HSE06 predicts that tetragonal TaTi5Fe2 (P-4m2, tetragonal) has an energy of formation of 0.40 eV per atom.
r²SCAN+rVV10 predicts that rhombohedral CoPt2Ni4 (R3m, rhombohedral) has a density of states within about 0.2 eV of the Fermi level of 0.859 states/eV per atom, a spin polarisation near the Fermi level of -64.54 % and a largest spin moment on one atom of 2.064 μB.
r²SCAN+D3(BJ)-ATM predicts that a neutral S vacancy (next to 1 Ti and 2 Zr) in a sheet of Zr3TiS8 (36-atom cell) (remark: doubtful: the run may have ended in a false, metastable or unconverged electronic or spin state) has a net spin moment of the cell of 2 μB and a largest spin moment on one atom of 0.575 μB.
OFR2 gives a neutral Be vacancy (10-fold site) in Be12W (I4/mmm) (52-atom cell) a density of states within about 0.4 eV of the Fermi level of 0.157 states/eV per atom.
GGA-PBEsol predicts that the (11-20) surface plane of trigonal Al4N2PAs (P3m1, trigonal) (5.3 Å slab) has an electron affinity of 3.91 eV.
PET-OMAD-S (machine-learned potential) predicts that CdHg2Zn2Te5 (I-4m2) has a bulk modulus of 43 GPa.
rigid-ion Morse (force field) predicts that ZrO2 (C2/m) has a volume of 14.8 Å³ per atom. Measurements on ZrO2 (P21/c) find a volume of 11.70 Å³/atom (diffraction).
r²SCAN+rVV10 predicts that the (100) surface plane of tetragonal MoPtNi2 (I-4m2, tetragonal) (3.6 Å slab) has a density of states within about 0.2 eV of the Fermi level of 1.198 states/eV per atom.
optPBE-vdW predicts that the point defect Cu_{Ga} in tetragonal ordered LaIn0.5Ga0.5 (P4/mmm, tetragonal) (1 in every 8 substituted) has a substitution energy of 0.85 eV.
r²SCAN+SOC gives the point defect Sb_{P} in trigonal BaGaP2O8 (P-3, trigonal) (1 in every 6 substituted) a density of states within about 0.4 eV of the Fermi level of 0.681 states/eV per atom.
GGA-PBEsol gives the (111) surface of Rb2MnI6 (Fm-3m) (19.2 Å film) a computed band gap of 0.00 eV.
GGA-PBEsol gives the point defect Fe_{Ni} (next to 8 Al and 6 Ni) in tetragonal RuNi3Al4 (P4/mmm, tetragonal) (1 in every 12 substituted) a density of states within about 0.4 eV of the Fermi level of 0.445 states/eV per atom, a spin polarisation near the Fermi level of 2.04 %, a net spin moment of the cell of 0.615 μB and a largest spin moment on one atom of 0.679 μB.
r²SCAN+rVV10 gives the point defect Ni_{Pt} (next to 5 Ag and 3 Pt) in orthorhombic Sr2Pt5Ag5 (Pmmm, orthorhombic) (1 in every 10 substituted) a density of states within about 0.4 eV of the Fermi level of 0.404 states/eV per atom.
GGA-PBEsol gives the (11-20) surface of Sc2CuGa3 (P3m1) (8.4 Å film) a work function of 4.28 eV.
HSEsol predicts that a neutral Sc vacancy (next to 3 Co, 4 Pd, 6 Sc and 1 Zn) in Sc4CoPd2Zn (R-3m) (32-atom cell) has a density of states within about 0.4 eV of the Fermi level of 0.444 states/eV per atom.
r²SCAN predicts that a neutral P-on-As antisite in Ba3As2P (P-62m) (36-atom cell) has a largest shift of a host atom of 0.045 Å.
HISS predicts that rhombohedral Ta6Ru7 (R-3m, rhombohedral) has a computed band gap of 0.00 eV.
B1WC gives S substituting for O (next to 2 Bi and 1 In) in InBiO4 (Cmmm) (1 in 16) (remark: doubtful: the k-points may have missed a band edge, or a crossing of bands) a computed gap between filled and empty levels of 0.350 eV.
GW (G0W0 from r²SCAN) predicts that the point defect I_{Br} in monoclinic HPbSeBr (C2/m, monoclinic) (1 in every 6 substituted) has a computed widest gap near the Fermi level of 2.543 eV and a computed gap between filled and empty levels of 2.543 eV.
r²SCAN predicts that Sc4PdAg3 (P4/mmm) has a density of states within about 0.2 eV of the Fermi level of 0.724 states/eV per atom.
HSEsol gives tetragonal SrMnSb2 (P4/nmm, tetragonal) (remark: not the ground state) a density of states within about 0.2 eV of the Fermi level of 0.312 states/eV per atom, a spin polarisation near the Fermi level of -5.71 % and a largest spin moment on one atom of 4.381 μB. Experiment gives SrMnSb2 (orthorhombic Pnma) an ordered moment of 4 μB (single crystal, for Mn, 80 K, single-crystal neutron diffraction).
GGA-PBEsol gives the (10-11) surface of BaMg2P2O8 (P-3) (8.0 Å film) an electron affinity of 1.91 eV.
GGA-PBEsol gives a neutral Y-on-Sr antisite in SrLaY2Co (P4/mmm) (30-atom cell, from the pure elements) a defect formation energy of 0.10 eV.
GGA-PBEsol predicts that the point defect Cu_{i}^0 in tetragonal Ca2Pt7CuP3 (I-4m2, tetragonal) (26-atom host supercell) has a density of states within about 0.4 eV of the Fermi level of 0.421 states/eV per atom.